Calculated properties

HfZrO4 (P21/c)
functional: r²SCAN
volume: 12.6 Å³ per atom

HgPb₃Se₂Te₂ (R3̄m)
functional: HSE
energy of formation: -0.38 eV per atom

ordered Sc₀.₅In₀.₅N (I4₁/amd)
functional: r²SCAN
calculated band gap: 1.88 eV

Sc₂S₂Se (Immm)
functional: TASK
remark: doubtful
hole mass (harmonic mean over directions): 0.387 m_e

ZnSc₂BaSe₅ (I4/mcm)
functional: HSE
density: 5.446 g/cm³
mean distance to the nearest neighbour: 2.661 Å
lattice constant a: 7.775 Å
lattice constant c: 13.87 Å
mean distance from the Sc site to its 8 nearest neighbours: 2.881 Å

Nb₃TaC₂Se₄ (Cm)
functional: rVV10
volume: 17.9 Å³ per atom

InAlGaB₂N₅ (Cm)
functional: r2SCAN+D3(BJ)
mean electron mass: 0.37 electron masses

Na₄H₄TeS₃ (Cm)
functional: BLYP+D3
calculated band gap: 0.59 eV

β-HgCu₂I₄ (I4̄2m), ε_[001] = +1.5%, uniaxial
functional: MACE-MPA-0+D3(BJ) (machine-learned potential)
volume: 32.3 Å³ per atom
measured: unstrained HgCu2I4 (I-42m): volume 32.45 Å³/atom (diffraction)

Sn₂CaO₅ (C2/c)
functional: r²SCAN
mean distance from the Sn site to its first shell of neighbours: 2.015 Å

NbHf₂Te₂ (I4/mmm)
functional: optB88-vdW
remark: without LO-TO splitting
top optical phonon: 223 cm⁻¹

Ta₂BaO₆ (C2/m)
functional: r²SCAN
calculated band gap: 4.52 eV
measured: Ta2BaO6 (orthorhombic): band gap 4.1 eV

BiMgCaBr (R3̄m)
functional: rVV10
energy of formation: -1.19 eV per atom

AlMoTi (P6₃/mmc)
functional: SCAN+rVV10
volume: 15.5 Å³ per atom

Nb₂Hf (Cmmm), cell parameters taken from TaNb₂
functional: DFT-LDA
density of states within about 0.2 eV of the Fermi level: 1.403 states/eV per atom

SnHf₂S₃Se₃ (P3m1), +3% isotropic strain within the (0001) plane
functional: BEEF-vdW
volume: 27.4 Å³ per atom

HgCaSrP₂ (Cmc2₁)
functional: HSE
calculated smallest direct gap: 1.202 eV

GaZnRbBr₆ (P312)
functional: r²SCAN
volume: 33.4 Å³ per atom

CoFeCrSi (F4̄3m)
functional: optB86b-vdW
remark: doubtful
density of states within about 0.2 eV of the Fermi level: 1.063 states/eV per atom
mean Fermi velocity: 1.589 10⁵ m/s
spin polarisation near the Fermi level: 6.95 %
largest spin moment on one atom: 2.185 μB

WNbSeTe₃ (P3m1)
functional: rVV10
lowest optical phonon at the zone centre (negative if imaginary): 20.28 cm⁻¹

Rh2In3 (P-3m1), -0.8% uniaxial strain along [0001]
functional: r²SCAN
lowest optical phonon at the zone centre (negative if imaginary): 104.2 cm⁻¹

Sr₂SeF₂ (I4/mmm)
functional: GLLB-SC
mean electron mass: 0.35 electron masses

Co₂ZrLaGe₂ (P3̄m1)
functional: r2SCAN-L
remark: doubtful: it includes the strain energy of another functional's geometry
energy of formation: -0.63 eV per atom

ZnCdMg₂O₄ (P4̄m2)
functional: r²SCAN
hole mass (harmonic mean over directions): 0.861 m_e